Simulation summary

r2SCAN+rVV10 predicts that AlCl3 in C2/m has a highest vibration at Γ, without the longitudinal shift of 449 cm⁻¹, a strongest Raman line between 120 and 400 cm⁻¹ of 310 cm⁻¹, a scattering efficiency of the strongest Raman line between 120 and 400 cm⁻¹ of 131.0 10⁻⁹ per cm and steradian, a scattering efficiency of all the Raman lines between 120 and 400 cm⁻¹, longitudinal ones aside of 170.3 10⁻⁹ per cm and steradian and a share of the strongest Raman line between 120 and 400 cm⁻¹ in the spectrum's area of 76 %.
r2SCAN gives KIO3 in I23 a highest vibration at Γ, without the longitudinal shift of 800 cm⁻¹.
r2SCAN gives wakefieldite (VYO4) a highest vibration at Γ, without the longitudinal shift of 914 cm⁻¹, a strongest Raman line between 120 and 400 cm⁻¹ of 382 cm⁻¹, a scattering efficiency of the strongest Raman line between 120 and 400 cm⁻¹ of 251.2 10⁻⁹ per cm and steradian, a scattering efficiency of all the Raman lines between 120 and 400 cm⁻¹, longitudinal ones aside of 481.1 10⁻⁹ per cm and steradian and a share of the strongest Raman line between 120 and 400 cm⁻¹ in the spectrum's area of 24 %. Experiment gives VYO4 (I41/amd) a highest zone-centre phonon of 891 cm⁻¹ (powder, FT-Raman).
r2SCAN predicts that HfTl2Cl6 in Fm-3m has a highest vibration at Γ, without the longitudinal shift of 339 cm⁻¹.
r2SCAN predicts that CoLi2Ge in F-43m has a highest vibration at Γ, without the longitudinal shift of 437 cm⁻¹, a lowest optical vibration of 185 cm⁻¹ and a root-mean-square frequency of the vibrations of 285 cm⁻¹.
r2SCAN gives PbZrB2O6 in R-3 a highest vibration at Γ, without the longitudinal shift of 1240 cm⁻¹, a strongest Raman line between 120 and 400 cm⁻¹ of 370 cm⁻¹, a scattering efficiency of the strongest Raman line between 120 and 400 cm⁻¹ of 121.0 10⁻⁹ per cm and steradian, a scattering efficiency of all the Raman lines between 120 and 400 cm⁻¹, longitudinal ones aside of 166.2 10⁻⁹ per cm and steradian and a share of the strongest Raman line between 120 and 400 cm⁻¹ in the spectrum's area of 32 %.
r2SCAN gives YRh2Zn in P4/mmm a highest vibration at Γ, without the longitudinal shift of 216 cm⁻¹, a lowest optical vibration of 96 cm⁻¹ and a frequency of Y in step with its own copies of 163 cm⁻¹.
r2SCAN+rVV10 predicts that LiLa2O6P in C2 has a highest vibration at Γ, without the longitudinal shift of 1066 cm⁻¹, a strongest Raman line between 120 and 400 cm⁻¹ of 313 cm⁻¹, a scattering efficiency of the strongest Raman line between 120 and 400 cm⁻¹ of 68.4 10⁻⁹ per cm and steradian, a scattering efficiency of all the Raman lines between 120 and 400 cm⁻¹, longitudinal ones aside of 138.2 10⁻⁹ per cm and steradian and a share of the strongest Raman line between 120 and 400 cm⁻¹ in the spectrum's area of 21 %.
r2SCAN+rVV10 gives NaCs2SbF6 in Fm-3m a highest vibration at Γ, without the longitudinal shift of 453 cm⁻¹, a strongest Raman line between 120 and 400 cm⁻¹ of 169 cm⁻¹, a scattering efficiency of the strongest Raman line between 120 and 400 cm⁻¹ of 28.7 10⁻⁹ per cm and steradian, a scattering efficiency of all the Raman lines between 120 and 400 cm⁻¹, longitudinal ones aside of 42.1 10⁻⁹ per cm and steradian and a share of the strongest Raman line between 120 and 400 cm⁻¹ in the spectrum's area of 30 %.
r2SCAN gives tetragonal ReCsO4 in I41/a a highest vibration at Γ, without the longitudinal shift of 1000 cm⁻¹, a strongest Raman line between 120 and 400 cm⁻¹ of 341 cm⁻¹, a scattering efficiency of the strongest Raman line between 120 and 400 cm⁻¹ of 53.1 10⁻⁹ per cm and steradian, a scattering efficiency of all the Raman lines between 120 and 400 cm⁻¹, longitudinal ones aside of 126.1 10⁻⁹ per cm and steradian and a share of the strongest Raman line between 120 and 400 cm⁻¹ in the spectrum's area of 16 %.
r2SCAN gives LuRu3Si2 in P6/mmm a highest vibration at Γ, without the longitudinal shift of 454 cm⁻¹, a lowest optical vibration of 62 cm⁻¹ and a frequency of Lu in step with its own copies of 70 cm⁻¹.
r2SCAN+rVV10 gives Cu2BaSb2 in P4/nmm a highest vibration at Γ, without the longitudinal shift of 172 cm⁻¹, a lowest optical vibration of 32 cm⁻¹ and a frequency of Ba in step with its own copies of 92 cm⁻¹.